DFT results

Q: What does PBEsol give for hexagonal molybdenum monophosphide?
A: The V/N is 14.1 Å³/atom.
In experiments on it, the volume is 14.35 Å³/atom (diffraction).

Q: What does GFN1-xTB (tight binding) give for Nb2NiS4 in P-1?
A: The V/N is 16.1 Å³/atom.

Task: estimate the r²SCAN result for Mn<sub>2</sub>Fe<sub>3</sub>Pt<sub>2</sub>Ni<sub>3</sub> in P4mm (remark: not the ground state).
Answer: V/N 12.9 Å³/atom

Q: What does HSE06 give for BeP2 in P41212?
A: The V/N is 16.3 Å³/atom.

Task: estimate the PET-MAD-S 1.6 (machine-learned potential) result for Nb<sub>3</sub>Ge (triniobium germanide) in Cmcm.
Answer: V/N 17.1 Å³/atom
In experiments on Nb3Ge (Pm-3n), the volume is 17.25 Å³/atom (diffraction).

Task: estimate the PBEsol result for Fe<sub>2</sub>Co<sub>3</sub>Pd<sub>2</sub> in C2/m.
Answer: V/N 12.0 Å³/atom

Task: estimate the r²SCAN result for Hf<sub>2</sub>ScPt<sub>2</sub>Ag<sub>3</sub> in Amm2.
Answer: V/N 18.9 Å³/atom

Task: estimate the HSE06 result for TaRh3 in R-3m.
Answer: V/N 14.2 Å³/atom
In experiments on TaRh3 (Pm-3m), the volume is 14.38 Å³/atom (diffraction).